r2SCAN+rVV10 gives monoclinic SrNb4Se8 [C2/m] an occupation n_4d per Nb atom of 4.0, a niobium 4d band centre (filled states only, Fermi level at zero) of -2.73 eV, an occupation n_4p per Se atom of 4.5 and a selenium 4p band centre (filled states only, Fermi level at zero) of -3.05 eV.
r2SCAN+rVV10 predicts that monoclinic V3MoS8 [Cm] has a C46 of -1.1 GPa.
r2SCAN+rVV10 predicts that C8H2Cu2N12O [C2/c] has a θCW of 1.5 K.
r2SCAN shifted to the HSE06 gap predicts that rhombohedral YAlS3 [R-3] has a n∞ of 2.47, an optical permittivity ε_opt of 6.09, a n(589 nm) of 2.61, an optical anisotropy Δn in the long-wavelength limit of 0.008, a Δn(589 nm) of 0.017 and an Abbe number of 13.
HSE06 predicts that rhombohedral Fe2ScTiO6 [R3] has a calculated minimum direct band gap of 2.55 eV.
r2SCAN+rVV10 shifted to the HSE06 gap gives rhombohedral As2TeSe2 [R-3m] an index of refraction at 589 nm for light polarized perpendicular to the c-axis of 6.47 and a refractive index along the c axis at 589 nm of 7.58.
r2SCAN gives orthorhombic V5Ge [Cmmm] a density of states at the Fermi energy of 0.81 per eV per atom.
r2SCAN predicts that orthorhombic Mn2SnS4 [Cmmm] has a ⟨q_Bader⟩(Mn) of 1.29 e, a ⟨q_Bader⟩(Sn) of 1.71 e and a ⟨q_Bader⟩(S) of -1.07 e.
Measurements on PdSbTe (P213) find a volume of 23.27 Å³/atom (diffraction). r2SCAN predicts that trigonal PdSbTe [P3m1] has an atomic volume of 24.6 Å³ per atom.
r2SCAN gives Au6Zn3Ga [P21/m] a maximum ρλ over the transport axes of 17.6 ×10⁻¹⁶ Ω m².
HSE06 gives orthorhombic La2CuGaSe5 [Cmc2_1] a calculated band gap of 1.40 eV.
r2SCAN gives monoclinic Hf2Au6Ga [C2/m] a volume-specific absorption cross-section σ_abs/V of a small sphere in H₂O (400–700 nm) of 14 μm²/μm³ and a volume-specific absorption cross-section σ_abs/V of a small sphere in H₂O (700–1350 nm) of 4.7 μm²/μm³.
r2SCAN predicts that tetragonal Sc2Mg [I4/mmm] has an imaginary part of the dielectric constant due to interband transitions at 3 eV of 7.3 and an imaginary part of the dielectric constant due to interband transitions at 5 eV of 4.8.
r2SCAN gives cubic V6IrSi [Pm-3] a volume-specific absorption cross-section σ_abs/V of a small sphere in H₂O (400–700 nm) of 10 μm²/μm³ and a volume-specific absorption cross-section σ_abs/V of a small sphere in H₂O (700–1350 nm) of 2.6 μm²/μm³.
r2SCAN predicts that orthorhombic Mg6ZnBi [Amm2] has an energy width ΔE of the hyperbolic window of 0.00 eV and an absorptive part ε2 of the interband dielectric function averaged from 800 to 2500 nm of 79.
r2SCAN+rVV10 predicts that rhombohedral Sn2SeCl2 [R-3m] has an in-plane (ab) hole effective mass of 0.61 m0 and a hole effective mass along the c axis of 0.85 m0.